{"compound": "Al5GaN6", "space_group": "#156", "method": "PBEsol", "calculated band-gap energy [eV]": 3.4}
{"compound": "NbSiC2", "space_group": "#160", "method": "rev-vdW-DF2", "calculated band-gap energy [eV]": 0.0}
{"compound": "InLuLi2O4", "space_group": "#119", "method": "HSEsol", "calculated band-gap energy [eV]": 4.0}
{"compound": "ilmenite-type zinc metasilicate", "space_group": "#148", "method": "HSE06@PBE", "calculated band-gap energy [eV]": 5.5}
{"compound": "W4SSe7", "space_group": "P3m1", "system": "+1.2% biaxial strain in the (0001) plane", "method": "GFN1-xTB (tight binding)", "calculated band-gap energy [eV]": 1.0}
{"compound": "AlAgCo", "space_group": "#156", "method": "LDA", "calculated band-gap energy [eV]": 0.0}
{"compound": "Zn2RuPt", "space_group": "P4/mmm", "system": "at 2 GPa", "method": "PW91", "calculated band-gap energy [eV]": 0.0}
{"compound": "ordered AlAs0.5Sb0.5", "space_group": "#156", "method": "HSE06", "calculated band-gap energy [eV]": 1.0}
{"compound": "SnVSe2S2", "space_group": "#156", "system": "under uniaxial strain of -1.5% in the [1-100] direction", "method": "PBE+D3(BJ)", "calculated band-gap energy [eV]": 0.0}
{"compound": "CaPb2", "space_group": "P63/mmc", "system": "-3% biaxial strain in the (0001) plane, other dimensions held", "method": "LDA", "calculated band-gap energy [eV]": 0.0}
{"compound": "Ga3ScO6", "space_group": "#8", "system": "+2% biaxial strain parallel to (001)", "method": "r²SCAN", "calculated band-gap energy [eV]": 3.3}
{"compound": "ordered Cd0.625Zn0.375Te", "space_group": "#8", "method": "PBEsol", "calculated band-gap energy [eV]": 0.6}
{"compound": "In4GaAs2Sb3", "space_group": "R3m", "method": "HSEsol", "calculated band-gap energy [eV]": 0.0}
{"compound": "Ge5Si7", "space_group": "#156", "system": "-1% biaxial strain parallel to (10-10)", "method": "GFN1-xTB (tight binding)", "remark": "doubtful: the gap is so narrow that the bands may be crossed or inverted", "calculated band-gap energy [eV]": 0.1}
{"compound": "Cd3SeTe2", "space_group": "#156", "method": "GW (G0W0 from PBE)", "calculated band-gap energy [eV]": 1.0}
{"compound": "MgCaS2", "space_group": "#123", "method": "GW (G0W0 from LDA)", "calculated band-gap energy [eV]": 3.6}
{"compound": "K2GeAs2", "space_group": "#72", "method": "HSE06@PBE", "calculated band-gap energy [eV]": 1.5}
{"compound": "Ga2AlLi3S3Se3", "space_group": "#8", "method": "r2SCAN+D3(BJ)", "calculated band-gap energy [eV]": 1.2}
{"compound": "ordered In0.25Ga0.75N", "space_group": "#38", "method": "HSE06@PBE", "calculated band-gap energy [eV]": 1.7, "observed": "In0.25Ga0.75N (alloy, wurtzite, P63mc): band gap 2.71 eV (film, spectroscopic ellipsometry)"}
{"compound": "WZrN2", "space_group": "#123", "method": "PBE", "calculated band-gap energy [eV]": 0.0}
{"compound": "SrSe2", "space_group": "#140", "system": "lattice parameters set to SrS2 values", "method": "HSE06@PBE", "calculated band-gap energy [eV]": 1.2}
{"compound": "Al2GaPAs2", "space_group": "#156", "system": "at 2 GPa", "method": "GW (G0W0 from PBE)", "calculated band-gap energy [eV]": 1.7}
{"compound": "VTa3O10", "space_group": "#6", "method": "HSE06", "calculated band-gap energy [eV]": 2.9}
{"compound": "HfGeO4 (hafnium germanate)", "space_group": "#115", "system": "at 16 GPa", "method": "GW (G0W0 from PBE)", "calculated band-gap energy [eV]": 2.5}